When B2 RuAl in Pm-3m (-1.2% uniaxial strain along [110]) is calculated with GGA-PBEsol, the theoretical band gap is 0.0 eV. Measurements on unstrained RuAl (Pm-3m) find a band gap of 0 eV (metallic, no gap).
We ran revTPSS on a sheet of GeSb2Se4 (remark: doubtful) and found that its electron affinity is 5.4 eV.
We ran PET-MAD-S 1.6 (machine-learned potential) on BaNiS2 in P4/nmm and found that its volume is 22 Å³ per atom. Measurements on it find a volume of 21.82 Å³/atom (diffraction).
When RuCuAl4 in Cmmm (+1% biaxial strain in the (100) plane) is calculated with GGA-PBE, the density of states within about 0.2 eV of the Fermi level is 0.307 states/eV per atom.